Calculated properties

Q: What does r²SCAN+D3(BJ)-ATM give for a neutral Li interstitial in In5Ga2AlSb8 (Amm2) (32-atom cell, from the pure elements) (remark: doubtful: it includes the strain energy of another functional's geometry)?
A: The energy of formation is -0.2 eV.

Task: estimate the HSE06@PBE result for the CdHgZnS₃(010) surface (Cm) (4.1 Å slab).
Answer: electron affinity (EA) 3.8 eV

Task: estimate the PBE result for Pb substituting for Ti in a sheet of TiCl3 (1 in 8).
Answer: lattice parameter a 6.318 Å, z_max − z_min of the atomic positions 2.933 Å, average distance from the impurity site to the 6 nearest atoms 2.839 Å and relative variation of the area per atom 6.071 %

Task: estimate the PBE result for C substituting for N (next to 3 Mo and 3 W) in TaW2Mo2N5 (P3m1) (1 in 20).
Answer: DOS near EF (about ±0.4 eV) 0.464 states/eV per atom

Task: estimate the PBEsol result for the Pb₂ZrTiO₆(010) surface (Amm2) (8.0 Å slab).
Answer: electron affinity (EA) 2.8 eV

Q: What does PET-OMat-S (machine-learned potential) give for Ta8NbWC10 (P2/m)?
A: The formation energy from the elements is -0.5 eV per atom.

Q: What does HSE06@PBE give for the Cs₂SnBr₂I₄(101) surface (I4/mmm) (6.8 Å slab)?
A: The calculated E_gap is 1.6 eV.
When Cs2SnBr2I4 (alloy, Fm-3m) is measured, the band gap is 1.4 eV (film, from diffuse reflectance spectra).

Task: estimate the PET-OMat-S (machine-learned potential) result for a neutral Si-on-Co antisite in CoNiSi (F-43m) (24-atom cell, from the pure elements).
Answer: energy of formation -1.4 eV

Q: What does r²SCAN give for the Sb_Zn defect in CdZnSeTe (R3m) (substitution level 1/7) (remark: doubtful)?
A: The ΔE_sub is 3.0 eV.

Q: What does LDA give for Nb2Mo3W (P3m1)?
A: The atomic volume is 16 Å^3/atom.

Task: estimate the PBE result for the (010) face of güggenite (MgCu₂O₃) (19.0 Å slab).
Answer: DOS near EF (about ±0.2 eV) 0.376 states/eV per atom and highest spin moment of any atom 0.341 Bohr magnetons

Task: estimate the PBEsol result for the v_Ni[0] defect (site 1 of 2) in Ni₂GeSi (P2₁/m) (32-atom supercell, elemental reference states) (remark: doubtful: it includes the strain energy of another functional's geometry).
Answer: energy of formation 1.9 eV

Task: estimate the PBEsol result for the (110) surface of IrCoCdSi (P4mm) (4.0 Å film).
Answer: surface energy σ 1.9 J/m2

Task: estimate the PBEsol result for a sheet of Ga₂SeS (remark: doubtful).
Answer: electron affinity (EA) 3.8 eV

Task: estimate the PET-MAD-S 1.6+D3(BJ) (machine-learned potential) result for the v_Sb[0] defect in Ga₂Al₂P₃Sb (R3m) (32-atom supercell, elemental reference states).
Answer: energy of formation 2.0 eV

Task: estimate the PBE result for the Sb_Sn defect in Pt₆GaSn (P4/mmm) (substitution level 1/4) (remark: doubtful).
Answer: DOS near EF (about ±0.4 eV) 0.424 states/eV per atom

Q: What does HSE06@PBE give for the CdZnTe₂(110) surface (I4̄2d) (6.7 Å slab)?
A: The calculated E_gap is 2.3 eV.

Task: estimate the PBE+D3(BJ) result for a sheet of In₄TeSeS₂ (Cm) (1 layer thick).
Answer: formation energy from the elements -0.4 eV per atom

Q: What does PBE give for the NiAs-type TiS(101̄0) surface (11.3 Å slab)?
A: The mean distance to the closest neighbouring atom is 2.421 Å, the film thickness measured between the outermost atomic centers is 10.47 Å and the closest atom–atom distance is 2.341 Å.

Q: What does PBEsol give for the Ni(110) surface (Fm3̄m) (6.2 Å slab)?
A: The DOS near EF (about ±0.2 eV) is 1.893 states/eV per atom, the electron spin polarization in an energy window around EF is -81.29 % and the highest spin moment of any atom is 0.800 Bohr magnetons.

Q: What does rev-vdW-DF2 give for the Ga_Si defect (site 1 of 2) in SiC (P6̄m2) (substitution level 1/18)?
A: The lattice parameter a is 3.113 Å, the lattice parameter c is 6.600 Å, the average distance from the impurity site to the 3 nearest atoms is 1.891 Å and the lattice volume change on a per-atom basis is 0.346 %.

Task: estimate the PBEsol result for Mn substituting for Ti in ZrTiNbN3 (I4mm) (1 in 5) (remark: doubtful).
Answer: DOS near EF (about ±0.4 eV) 0.449 states/eV per atom

Q: What does PET-OMAD-S (machine-learned potential) give for Mg₂PBr (P6̄m2)?
A: The atomic volume is 24 Å^3/atom.

Task: estimate the HSEsol result for the ilmenite-type MgSiO₃(112̄0) surface (7.1 Å slab).
Answer: electron affinity (EA) 2.5 eV

Q: What does PBE+SOC give for a (100) film of W3Mo2 (about 13 Å thick ({211} on the underlying cubic axes), with Ta for the outermost W)?
A: The calculated E_gap is 0.0 eV.

Task: estimate the PBEsol result for a (100) film of ThNi (thickness ~14 Å, La replacing the outermost Th atoms).
Answer: mean distance to the closest neighbouring atom 2.696 Å, z_max − z_min of the atomic positions 12.79 Å and shortest interatomic distance between a substituted site and the remainder of the film 2.736 Å

Q: What does PET-OMat-S (machine-learned potential) give for a neutral S vacancy in PdSeS (P21/c) (24-atom cell, from the pure elements) (remark: doubtful: it includes the strain energy of another functional's geometry)?
A: The energy of formation is 1.9 eV.

Q: What does r²SCAN+D3(BJ) give for ZrTe₅ (Cmcm)?
A: The atomic volume is 34 Å^3/atom.

Task: estimate the MACE-MPA-0 (machine-learned potential) result for the NiAs-type PtSn(112̄0) surface (P6₃/mmc) (6.2 Å slab).
Answer: surface energy σ 0.9 J/m2

Q: What does PBEsol give for Hf4Nb2CN5 (P-3m1)?
A: The DOS near EF (about ±0.4 eV) is 0.242 states/eV per atom.

Task: estimate the rVV10 result for a sheet of MoSSe (P3m1) (1 layer thick).
Answer: calculated E_gap 1.5 eV
Measurements on MoSSe (P3m1) find a band gap of 1.96 eV (film, 1 layer, 13 K, scanning tunnelling spectroscopy).

Task: estimate the PBE result for the (10-10) surface of NbMn (R-3m) (6.0 Å film) (remark: doubtful).
Answer: DOS near EF (about ±0.2 eV) 1.249 states/eV per atom